Computed values

GGA-PBEsol run on Zr2CN in P4/mmm finished: a-axis lattice constant = 3.261 angstrom, lattice parameter c = 4.609 angstrom
GGA-PBEsol run on Ni4CaSrAs4 in C2/m, (010) slab, d_slab = 6.1 Å finished: γ_surf = 1.1 J m-2
GGA-PBE run on CrMo3N4 in P-6m2, substitutional indium on the molybdenum site (site 2 of 2), site fraction 1/12 (remark: doubtful) finished: a-axis lattice constant = 2.831 angstrom, lattice parameter c = 11.32 angstrom, average nearest-neighbor distance at the 6-coordinate dopant site = 2.353 angstrom, relative change in volume per atom = 2.220 %
HSE run on rhombohedral BN, freestanding sheet, 4-layer slab finished: theoretical VBM–CBM gap = 5.4 eV; vs experiment: BN (R3m): optical gap 6.15 eV (film, 1 layer, 4 K, deep-UV reflectance contrast)